Computed values

PBEsol predicts that Ga₃P₂Sb in I4̄m2, tetragonal (+2.4% (001) biaxial strain, out-of-plane dimension fixed) has a strain energy of 11.95 meV/atom and a mean in-plane stress σ∥ (positive = tensile) of 3.495 GPa. r2SCAN gives AgCu₂FrSe₂ in C2/m, monoclinic (+2% (010) biaxial strain, out-of-plane dimension fixed) an average nearest-neighbour interatomic distance of 2.573 Å, a shortest Se–X distance (X in the first shell) of 2.280 Å and a largest Se–ligand distance in the first coordination shell of 2.541 Å. HSE06 gives GaOTi in P4/nmm, tetragonal an atomic volume of 14.1 Å³/atom. PBEsol gives TaSc2Ru3 in P4/mmm (remark: without LO-TO splitting) a highest phonon wavenumber at q = 0 (without LO–TO splitting) of 321 cm⁻¹. MACE-MPA-0 (machine-learned potential) predicts that AgGa₃Sr in I4mm, tetragonal has an atomic volume of 22.1 Å³/atom. HSE06 gives Co₃GaMg₂ in R3̄m, rhombohedral (-1% (0001) biaxial strain) (remark: doubtful) an atomic volume of 14.9 Å³/atom. LDA gives AgNSnSr₂ in P4/mmm, tetragonal a D(E) averaged from about 0.2 eV below to about 0.2 eV above EF of 0.508 states/eV per atom. r2SCAN+D3(BJ) gives Al₂O₈PTa in Cmmm, orthorhombic (remark: without LO-TO splitting) a highest phonon wavenumber at q = 0 (without LO–TO splitting) of 950 cm⁻¹. PET-MAD-S 1.6 (machine-learned potential) gives Cd₂MgSn₂Te₅ in I4̄m2, tetragonal (remark: without LO-TO splitting) a highest phonon wavenumber at q = 0 (without LO–TO splitting) of 261 cm⁻¹. PBEsol gives ZrAuIn in P63/mmc a D(E) averaged from about 0.2 eV below to about 0.2 eV above EF of 0.356 states/eV per atom, a GH of 36.02 GPa, a Young's modulus (Voigt–Reuss–Hill average) of 98.61 GPa, a stiffness matrix element C11 of 195.0 GPa, a stiffness matrix element C12 of 132.8 GPa and a stiffness matrix element C13 of 67.81 GPa. PBEsol gives HfO₄Si in I4₁/amd, tetragonal a calculated lowest direct bandgap of 5.736 eV. PBE0 gives Ga₂NiS₄ in C2/m, monoclinic (-4.5% uniaxial deformation along [010], cell otherwise fixed) a calculated energy gap of 2.54 eV. In the lab, unstrained Ga2NiS4 (trigonal layered, P-3m1) shows an optical gap of 1.5 eV (single crystal, reflectance with Kramers-Kronig analysis).